Task: estimate the MACE-MPA-0 (machine-learned potential) result for AuAl<sub>2</sub>Bi<sub>2</sub> in C2/c, monoclinic.
Answer: bulk modulus B<sub>0</sub> 55 GPa

Q: What does SevenNet-0 (machine-learned potential) give for FeSbI in Pmn2<sub>1</sub>, orthorhombic (remark: doubtful: it relaxed to a cell whose proportions differ from the given one's by over 8%)?
A: The bulk modulus B<sub>0</sub> is 56 GPa.

Q: What does PET-OMat-S (machine-learned potential) give for TaNbC in P2<sub>1</sub>/m, monoclinic?
A: The bulk modulus B<sub>0</sub> is 221 GPa.

Q: What does PBEsol give for ordered ZnS<sub>0.5</sub>Se<sub>0.5</sub> in P4/mmm, tetragonal?
A: The bulk modulus B<sub>0</sub> is 90 GPa.

Task: estimate the r2SCAN result for AlB2-type YB<sub>2</sub>.
Answer: bulk modulus B<sub>0</sub> 167 GPa

Task: estimate the r2SCAN result for In<sub>2</sub>GaP<sub>2</sub>As in P3m1, trigonal (constrained to the In<sub>2</sub>GaP<sub>2</sub>Sb lattice).
Answer: bulk modulus B<sub>0</sub> 49 GPa

Measurements on ScSb (Fm-3m) find a bulk modulus of 58 GPa.
Task: estimate the PET-OMat-S (machine-learned potential) result for rock-salt ScSb in Fm-3m.
Answer: bulk modulus B<sub>0</sub> 64 GPa

Task: estimate the PBEsol result for TaZrN2 in P-6m2.
Answer: bulk modulus B<sub>0</sub> 309 GPa

Q: What does PBEsol give for layered LiNiO<sub>2</sub>?
A: The bulk modulus B<sub>0</sub> is 137 GPa.

Task: estimate the MACE-MPA-0 (machine-learned potential) result for RuCo<sub>3</sub>Ge<sub>2</sub>Si<sub>2</sub> in Cm, monoclinic.
Answer: bulk modulus B<sub>0</sub> 179 GPa

Q: What does SevenNet-0 (machine-learned potential) give for Ti<sub>3</sub>Co<sub>3</sub>GeSi<sub>2</sub> in P-6, hexagonal?
A: The bulk modulus B<sub>0</sub> is 167 GPa.

Task: estimate the r2SCAN+D3(BJ) result for ordered Ga<sub>0.5</sub>Al<sub>0.5</sub>As<sub>0.5</sub>Sb<sub>0.5</sub> in Pmm2, orthorhombic.
Answer: bulk modulus B<sub>0</sub> 66 GPa

Measurements on Li3P (P63/mmc) find a bulk modulus of 30 GPa (hexagonal Na3As-type, powder, 300 K, XRD pressure-volume data).
Task: estimate the PET-OMat-S (machine-learned potential) result for Na3As-type Li<sub>3</sub>P.
Answer: bulk modulus B<sub>0</sub> 40 GPa

Task: estimate the PET-OMat-S (machine-learned potential) result for CoCu<sub>2</sub>Ni in Cmmm, orthorhombic.
Answer: bulk modulus B<sub>0</sub> 169 GPa

Task: estimate the PBEsol result for Li<sub>3</sub>Zn in Fm-3m, cubic (constrained to the Li<sub>3</sub>Au lattice).
Answer: bulk modulus B<sub>0</sub> 31 GPa

As measured, InP (F-43m) has a bulk modulus of 72.5 GPa.
Task: estimate the GFN1-xTB (tight binding) result for ZB InP.
Answer: bulk modulus B<sub>0</sub> 68 GPa